Calculated properties

Task: estimate the PBEsol+U result for Rb$_{2}$MnTe$_{2}$ (Ibam) (under biaxial strain of -2.25% in the (001) plane, other dimensions fixed).
Answer: net spin moment 1.0 μB per atom

Q: What does DFT-PBE give for Co$_{3}$Ni$_{4}$Cu (P4mm) (+2% strain along the [100] axis, no transverse cell relaxation)?
A: The net spin moment is 0.9 μB per atom.

Task: estimate the DFT-PBEsol result for Hf$_{2}$TaGeO$_{8}$ (Pmm2) (external pressure of 1.5 GPa).
Answer: longest center-to-vertex distance in the O coordination polyhedron 2.637 Å and relative volume variation -0.859 %

Q: What does DFT-PBE give for LiCdF3 (Pm-3m)?
A: The ρ$_{calc}$ is 5.587 g/cc, the mean NN distance is 2.026 Å, the cell parameter a is 3.742 Å and the average nearest-neighbor distance at the 12-coordinate Cd site is 2.646 Å.

Q: What does DFT-PBE give for CrTaN$_{2}$ (P4/mmm)?
A: The volume is 10 Å³ per atom.

Task: estimate the DFT-PBEsol result for SnSiO4 (P63mc) (remark: doubtful).
Answer: hole conductivity effective mass (directional harmonic mean) 2.757 m₀

Measurements on MgZn2O3 (alloy, P63mc) find a band gap of 3.99 eV (film, optical transmission).
Q: What does HSE06@PBE give for MgZn2O3 (C222)?
A: The calculated band gap E$_{g}$ is 3.2 eV.

When RbBr (Fm-3m) is measured, the static permittivity is 5 (at 2 MHz).
Q: What does DFT-PBE give for rock-salt rubidium bromide (Fm-3m)?
A: The static dielectric constant κ is 6.

Q: What does SevenNet-l3i5 (machine-learned potential) give for Heusler MoCo$_{2}$Si (remark: without LO-TO splitting)?
A: The highest optical phonon frequency at Γ is 156 cm-1.

Task: estimate the revPBE+D3(BJ) result for a sheet of SiS2.
Answer: m$_{e}$* 0.28 m₀

Q: What does WC give for GeSi$_{2}$N$_{4}$ (Pm) (remark: doubtful: it includes the strain energy of another functional's geometry)?
A: The E$_{form}$ is -0.9 eV/atom.

Q: What does PET-OMat-S+D3(BJ) (machine-learned potential) give for a two-dimensional crystal of boron nitride (BN) (both in-plane lattice constants changed by +1.6%)?
A: The lowest optical-branch frequency at the BZ center (negative for an imaginary mode) is 793.0 cm-1.

Task: estimate the DFT-PBEsol result for Ge$_{3}$Hf$_{3}$N$_{8}$ (P-6).
Answer: hole conductivity effective mass (directional harmonic mean) 1.278 m₀

Task: estimate the MS2 result for InGaNAs (R3m) (remark: doubtful).
Answer: Fermi-surface average of v$_{F}$ 3.869 10⁵ m/s

Q: What does GW (G0W0@LDA) give for KNbO3 (P4mm) (+1.6% uniaxial strain along [100])?
A: The calculated E$_{g}$ (direct) is 3.654 eV.

Task: estimate the DFT-PBEsol result for Pb$_{2}$SbNbO$_{6}$ (Amm2) (+0.8% (001) biaxial strain).
Answer: m$_{e}$* 0.57 m₀